Within DFT (PBEsol), a Sb-for-Bi substitution (Sb_Bi) (site 1 of 2) in Ba2Bi2O7 (Imma) (1 out of 8) (remark: doubtful: the average over energy may be far from the value at the Fermi level itself, and can even change the other way) is found to have a density of states within about 0.4 eV of the Fermi energy of 0.153 states/eV per atom.
Within PBEsol+D3(BJ), the neutral Ga vacancy (V_Ga) (site 6 of 6) in InGa6P3As4 (P1) (28-atom simulation cell) is found to have a calculated maximum gap around the Fermi energy of 0.666 eV and a calculated energy separation between the highest filled and lowest empty states of 0.000 eV.
Within r2SCAN meta-GGA, IrPTe (Pbca) is found to have a volume of 18.9 Å³ per atom.
Within DFT-LDA, the (100) surface of KLiZnTe2 (C2/m) (18.0 Å film) is found to have a calculated band gap of 1.53 eV.
Within HSE06 hybrid DFT, a neutral Al vacancy (next to 4 N) in Al3N2P (I-4m2) (54-atom cell) is found to have a calculated maximum gap around the Fermi energy of 0.896 eV and a calculated energy separation between the highest filled and lowest empty states of 0.000 eV.
A W-for-Al substitution (W_Al) in Co2FeAl (Fm-3m) (1 out of 8) was studied in HISS, where its density of states within about 0.4 eV of the Fermi energy equals 0.272 states/eV per atom, its spin polarization around the Fermi energy equals -0.11 %, its total spin magnetic moment of the cell equals 43.31 μB and its max. atomic spin moment ms equals 3.317 μB.
Within HSE03, the (010) surface of MgLu2TiO6 (P21/c) (8.3 Å film) is found to have a calculated minimum vertical band gap of 4.393 eV.
Within HSE06+D3, C2N2H5Cl (Cmc21) is found to have a calculated band gap of 6.62 eV.
Within r2SCAN meta-GGA, a (100) slab of BaIrCu (C2/m) (21.2 Å thick layer) is found to have a density of states within about 0.2 eV of the Fermi energy of 0.337 states/eV per atom.
A neutral Ga-on-Al antisite (Ga_Al) (next to 2 P and 2 Sb) in Ga3Al2P4Sb (Imm2) (50-atom simulation cell) was studied in OFR2, where its calculated maximum gap around the Fermi energy equals 0.941 eV and its calculated energy separation between the highest filled and lowest empty states equals 0.941 eV.
Within r2SCAN meta-GGA, a (100) slab of MgLaZn2In (I-4m2) (6.6 Å thick layer) is found to have a calculated band gap of 0.00 eV.
Bi substituting for In (4-fold site) in tetragonal InTe (I4/mcm) (1 in 16) was studied in HSE06 hybrid DFT (remark: doubtful), where its calculated maximum gap around the Fermi energy equals 0.211 eV and its calculated energy separation between the highest filled and lowest empty states equals 0.211 eV. As measured, undoped InTe (tetragonal TlSe-type, I4/mcm) has a band gap of 0.4 eV (77 K, scanning tunnelling spectroscopy).
NbCu2 (P6/mmm) was studied in HSE06 hybrid DFT, where its density of states within about 0.2 eV of the Fermi energy equals 0.216 states/eV per atom and its mean Fermi velocity ⟨vF⟩ equals 6.561 10⁵ m/s.
Within OFR2, Ba2OsRhO6 (R-3) is found to have a magnetic moment per atom of 0.29 μ_B/atom.
In3Ga3STe5 (Cm) was studied in rVV10 (remark: without LO-TO splitting), where its top zone-centre optical mode equals 299 cm-1.
Within DFT (PBEsol), a neutral Al-on-Zn antisite (Al_Zn) in Ag3Zn3Al (P63/m) (28-atom simulation cell) is found to have a density of states within about 0.4 eV of the Fermi energy of 0.245 states/eV per atom.
NdP (Fm-3m) was studied in r2SCAN meta-GGA (remark: doubtful: so small a gap may close between the k-points), where its calculated band gap equals 0.03 eV.
Within HSE06 hybrid DFT, a Sr-for-Cd substitution (Sr_Cd) in stannite-type Cu2CdSnTe4 (1 out of 4) is found to have an average distance from the dopant site to its 4 nearest neighbors of 3.130 Å and a relative change in mean atomic volume of 2.572 %.
The (110) surface of Zr4CN3 (P4/mmm) (6.9 Å film) was studied in r2SCAN+D3(BJ), where its work function φ equals 2.33 eV.
A (110) slab of Sc4GeTe4 (C2/m) (15.1 Å thick layer) was studied in HSE06 hybrid DFT (remark: doubtful: it includes the strain energy of another functional's geometry), where its surface formation energy equals 0.99 J/m2.
Within MACE-MPA-0 (machine-learned potential), Ti3Ge2 (P4/mbm) is found to have a formation enthalpy of -0.65 eV per atom.
Within HSE06 hybrid DFT, a (100) slab of RuCoNi (C2/m) (5.2 Å thick layer) is found to have a calculated band gap of 0.00 eV.
Within r2SCAN+rVV10, the (11-20) surface of CdHgTe2 (P3m1) (6.9 Å film) is found to have an EA of 3.84 eV.
Within DFT (PBEsol), a (11-20) slab of CdZn2Se3 (P3m1) (8.2 Å thick layer) is found to have an E_vac − E_VBM of 5.71 eV.
RuRh4 (R-3m) was studied in DFT (PBEsol), where its formation enthalpy equals 0.01 eV per atom.
Within r2SCAN meta-GGA, a (11-20) slab of ZrNb2MoN4 (P3m1) (7.5 Å thick layer) is found to have a calculated band gap of 0.00 eV.
A Cr-for-Y substitution (Cr_Y) (15-fold site) in Y5Si3 (P63/mcm) (1 out of 20) was studied in HSE06 hybrid DFT, where its density of states within about 0.4 eV of the Fermi energy equals 0.409 states/eV per atom, its spin polarization around the Fermi energy equals 3.00 %, its total spin magnetic moment of the cell equals 2.922 μB and its max. atomic spin moment ms equals 4.026 μB.
Within r2SCAN meta-GGA, Sc5Pd4Al (P4/mmm) is found to have a cell length a of 3.315 Å, a lattice parameter c of 16.57 Å, a volumetric mass density of 6.176 g/cc, a ⟨dNN⟩ of 2.846 Å and a shortest nearest-neighbor distance of 2.810 Å.
A neutral Pd vacancy (site 4 of 5) in NbPd12Sn3 (P4/mmm) (32-atom cell, from the pure elements) was studied in r2SCAN meta-GGA, where its E_form equals 1.84 eV.
Within r2SCAN meta-GGA, a neutral Ga-on-Se antisite (Ga_Se) in Cr2GaSe4 (Fd-3m) (28-atom simulation cell) is found to have a density of states within about 0.4 eV of the Fermi energy of 0.309 states/eV per atom, a spin polarization around the Fermi energy of 53.36 %, a total spin magnetic moment of the cell of 28.18 μB and a max. atomic spin moment ms of 3.439 μB.
Within r2SCAN meta-GGA, PbBiO2F (P21/m) is found to have a volume of 18.2 Å³ per atom.
A (11-20) slab of MgLa2SnO6 (R-3) (8.5 Å thick layer) was studied in HSE06 hybrid DFT, where its EA equals 2.57 eV.